At the DFT-HSE06 level, Ga5SnP2As2Sb2 [Cm] (intermediate pair configuration) shows a calculated max. energy gap near EF of 0.374 eV and a calculated electronic gap between occupied and empty levels of 0.000 eV.

According to DFT-HSE06, GeSb4S7 [P2_1/m] has a calculated max. energy gap near EF of 1.620 eV and a calculated electronic gap between occupied and empty levels of 1.620 eV.

At the HISS level, a Sn atom occupying a Bi lattice site (Sn(Bi)) in LiRuBi2O6 [P2_1/c] (substitution level 1/8) (remark: not the ground state; doubtful: the cell isn't fully relaxed) shows a calculated max. energy gap near EF of 1.984 eV, a calculated electronic gap between occupied and empty levels of 1.984 eV, a total spin moment ms of the cell of 11 μ_B and a largest local magnetic moment (spin contribution) of 1.797 μ_B.

According to DFT-HSE06, a neutral Se vacancy (V(Se)) in Zn4S2SeTe [P-4m2] (periodic cell with 32 atoms) has a calculated max. energy gap near EF of 2.154 eV and a calculated electronic gap between occupied and empty levels of 2.154 eV.

According to DFT-HSE06, a Cd atom occupying a Cr lattice site (Cd(Cr)) in MgMnCr4Se8 [I-4m2] (substitution level 1/8) has a calculated max. energy gap near EF of 0.727 eV, a calculated electronic gap between occupied and empty levels of 0.000 eV, a total spin moment ms of the cell of 30 μ_B and a largest local magnetic moment (spin contribution) of 4.431 μ_B.

At the DD-PBE0 level, InAlAsSb [P-4m2] shows a calculated max. energy gap near EF of 0.615 eV and a calculated electronic gap between occupied and empty levels of 0.615 eV.

According to PBE0, a neutral S vacancy (site 1 of 2) in Ge8S3Se5 [P1] (32-atom cell) has a calculated max. energy gap near EF of 1.392 eV and a calculated electronic gap between occupied and empty levels of 1.392 eV.

According to B1WC, a Zn atom occupying a Na lattice site (Zn(Na)) (site 1 of 2) in Na2SrSnCl6 [R3] (substitution level 1/8) has a calculated max. energy gap near EF of 2.311 eV, a calculated electronic gap between occupied and empty levels of 1.807 eV, a total spin moment ms of the cell of 1 μ_B and a largest local magnetic moment (spin contribution) of 0.400 μ_B.

According to DFT-PBEsol, a neutral Se vacancy (V(Se)) (site 3 of 6) in CdHg2Zn3Se6 [Pmm2] (periodic cell with 24 atoms) has a calculated max. energy gap near EF of 0.735 eV and a calculated electronic gap between occupied and empty levels of 0.735 eV.

At the B3LYP level, Cd2Hg2SeTe3 [Amm2] shows a calculated max. energy gap near EF of 0.645 eV and a calculated electronic gap between occupied and empty levels of 0.645 eV.

At the DFT-HSE06 level, a H atom occupying an O lattice site (H(O)) (4-fold site) in monoclinic GdNbO4 (x_H = 6.25%) shows a calculated max. energy gap near EF of 3.223 eV, a calculated electronic gap between occupied and empty levels of 1.720 eV, a total spin moment ms of the cell of 27 μ_B and a largest local magnetic moment (spin contribution) of 6.942 μ_B. Experimentally, undoped GdNbO4 (monoclinic fergusonite, C2/c) has a band gap of 4.93 eV (powder, UV-vis diffuse reflectance).

According to HISS, Cd2Hg2ZnSe5 [I-4m2] has a calculated max. energy gap near EF of 1.153 eV and a calculated electronic gap between occupied and empty levels of 1.153 eV.

According to DFT-HSE06, Ge substituting for Sn in Ag2ZnSnS4 [I-42m] (1 in 4) has a calculated max. energy gap near EF of 1.478 eV and a calculated electronic gap between occupied and empty levels of 1.478 eV.

According to evGW0@r2SCAN, an Ir atom occupying a Rh lattice site (Ir(Rh)) in CuRhSiS4 [Imma] (substitution level 1/4) has a calculated max. energy gap near EF of 1.640 eV and a calculated electronic gap between occupied and empty levels of 1.640 eV.

At the DFT-HSE06 level, a Ga atom occupying a Nb lattice site (Ga(Nb)) in monoclinic YNbO4 (substitution level 1/4) shows a calculated max. energy gap near EF of 3.256 eV, a calculated electronic gap between occupied and empty levels of 1.957 eV, a total spin moment ms of the cell of 2 μ_B and a largest local magnetic moment (spin contribution) of 0.777 μ_B. In the lab, undoped YNbO4 (C2/c) shows a band gap of 4.1 eV (powder, absorption edge and luminescence excitation).

According to r2SCANh, a Fe atom occupying a Si lattice site (Fe(Si)) (site 1 of 3) in orthorhombic BaSi2 (substitution level 1/32) has a calculated max. energy gap near EF of 0.888 eV, a calculated electronic gap between occupied and empty levels of 0.888 eV, a total spin moment ms of the cell of 4 μ_B and a largest local magnetic moment (spin contribution) of 3.195 μ_B. When undoped BaSi2 (orthorhombic BaSi2 type, Pnma) is measured, the band gap is 1.3 eV (300 K, indirect).